We ran PET-OMat-S (machine-learned potential) on VIr<sub>5</sub> [No. 65] and found that its volume is 14 Å³ per atom. We ran WC on Cs3AuBr2 [Immm] and found that its calculated band gap is 3.3 eV. When ZrCo<sub>2</sub>P<sub>2</sub> [No. 164] (under 4.5 GPa pressure) is calculated with mBEEF, the volume is 13 Å³ per atom. We ran HSE06+BSE on ScAl<sub>2</sub>N<sub>3</sub> [No. 156] and found that its binding energy of the lowest direct exciton is 0.472 eV, its energy of the lowest bright exciton is 3.821 eV and its refractive index at 589 nm with excitons is 2.462. We ran HSEsol on sphalerite-type CdSe (+2.4% (110) biaxial strain) and found that its calculated band gap is 1.1 eV. In the lab, unstrained CdSe (sphalerite, F-43m) shows a band gap of 1.7 eV (300 K, direct). When CsRbHgGeSe<sub>4</sub> [No. 23] is calculated with HSE (remark: doubtful), the mean electron mass is 0.50 electron masses. We ran HSE on ordered Zn<sub>0.8</sub>Hg<sub>0.2</sub>Te [No. 160] and found that its calculated band gap is 1.3 eV. We ran PBEsol+SOC on Ru<sub>3</sub>WO<sub>8</sub> [No. 71] and found that its density of states within about 0.4 eV of the Fermi level is 0.495 states/eV per atom. When Mo2GaC MAX phase [P63/mmc] (+2% biaxial strain in the (0001) plane) is calculated with GGA-PBEsol, the density of states within about 0.2 eV of the Fermi level is 0.571 states/eV per atom, the energy relative to the unstrained cell is 7.326 meV/atom and the mean in-plane stress, positive in tension is 4.337 GPa. When BaTiS<sub>3</sub> [No. 99] is calculated with r²SCAN, the volume is 23 Å³ per atom. Measurements on BaTiS3 (P63/mmc) find a volume of 22.92 Å³/atom (diffraction). When bcc V (-1.5% uniaxial deformation along [111]) is calculated with r2SCAN+rVV10, the resistivity times mean free path, ρλ (along c) is 3.555 10⁻¹⁶ Ω m², the energy relative to the unstrained cell is 0.581 meV/atom and the uniaxial stress, positive in tension is -0.603 GPa. We ran GGA-PBEsol on Nb<sub>2</sub>MoRu<sub>4</sub>Rh [No. 123] and found that its bulk modulus is 282 GPa. When ordered Ga<sub>2.5</sub>Al<sub>0.5</sub>NP<sub>2</sub> [No. 156] (+1.6% biaxial strain in (11-20), no Poisson relaxation) is calculated with AM05, the calculated band gap is 0.0 eV. We ran r²SCAN on Rh<sub>2</sub>In<sub>2</sub>Sn [No. 164] and found that its density of states within about 0.2 eV of the Fermi level is 0.411 states/eV per atom. When SrGa<sub>2</sub>H<sub>6</sub> [No. 160] is calculated with PET-MAD-S 1.6+D3(BJ) (machine-learned potential), the volume is 14 Å³ per atom. When Mn<sub>3</sub>RhAs [No. 115] is calculated with GGA-PBEsol, the volume is 17 Å³ per atom. When RbCsMgBr3Cl [Imm2] is calculated with r²SCAN, the mean electron mass is 0.38 electron masses. When CaHSCl [No. 186] is calculated with r²SCAN, the lowest optical phonon at the zone centre (negative if imaginary) is 19.41 cm⁻¹, the mean electronic relative permittivity is 2.807, the long-wavelength refractive index (mean over directions) is 1.675 and the birefringence (extraordinary less ordinary index) is -0.091. When B<sub>6</sub>Ge [No. 166] is calculated with HSE, the elastic constant C33 is 263.3 GPa, the elastic constant C44 is 56.49 GPa, the Poisson's ratio (Hill average) is 0.259, the longitudinal speed of sound in a polycrystal is 9.331 km/s, the transverse speed of sound in a polycrystal is 5.321 km/s and the elastic Debye temperature is 832.0 K. We ran r²SCAN on TiGe2O6 [P-31m] (on the lattice of TiSn2O6) and found that its lowest optical phonon at the zone centre (negative if imaginary) is -287.2 cm⁻¹, its mean electronic relative permittivity is 6.295, its long-wavelength refractive index (mean over directions) is 2.509 and its birefringence (extraordinary less ordinary index) is 0.035. We ran GGA-PBEsol on AgSnSb [No. 216] (+0.75% uniaxial deformation along [001]) and found that its energy relative to the unstrained cell is 0.090 meV/atom and its uniaxial stress, positive in tension is 0.245 GPa. When LaAuZn<sub>2</sub>Si [No. 44] is calculated with N12-SX, the calculated band gap is 0.0 eV. We ran PET-MAD-S 1.6 (machine-learned potential) on Cu3TaS3Te [R3m] (+2.25% shear strain between [0001] and [1-100]) (remark: without LO-TO splitting) and found that its top optical phonon is 417 cm⁻¹. We ran r²SCAN on Hf<sub>2</sub>SnAs<sub>3</sub> [No. 115] (using the Hf<sub>2</sub>GeAs<sub>3</sub> cell parameters) and found that its resistivity at 300 K is 25 μΩ cm. When LuWO<sub>4</sub> [No. 13] is calculated with MACE-MPA-0 (machine-learned potential), the volume is 12 Å³ per atom. When CaFe<sub>2</sub>Al<sub>3</sub> [No. 123] is calculated with HSE, the density of states within about 0.2 eV of the Fermi level is 0.243 states/eV per atom, the spin polarisation near the Fermi level is -0.59 % and the largest spin moment on one atom is 2.771 μB. We ran PET-MAD-S 1.6+D3(BJ) (machine-learned potential) on SiO<sub>2</sub> [No. 122] and found that its volume is 15 Å³ per atom. When SiO2 (P3121) is measured, the volume is 12.58 Å³/atom (diffraction). When ZrAl2 [P6/mmm] is calculated with CHGNet 0.3.0 (machine-learned potential), the lowest optical phonon at the zone centre (negative if imaginary) is 80.92 cm⁻¹. When KAlSi [No. 187] is calculated with PBEsol+D3(BJ), the volume is 27 Å³ per atom. We ran HSE on ordered LiZnP<sub>0.5</sub>Sb<sub>0.5</sub> [No. 160] and found that its calculated smallest direct gap is 0.766 eV and its hole mass (harmonic mean over directions) is 0.172 m_e. We ran SevenNet-l3i5 (machine-learned potential) on TiTaRe<sub>2</sub> [No. 47] and found that its lowest optical phonon at the zone centre (negative if imaginary) is 58.99 cm⁻¹. When YAu<sub>2</sub> [No. 139] is calculated with LDA, the volume is 20 Å³ per atom.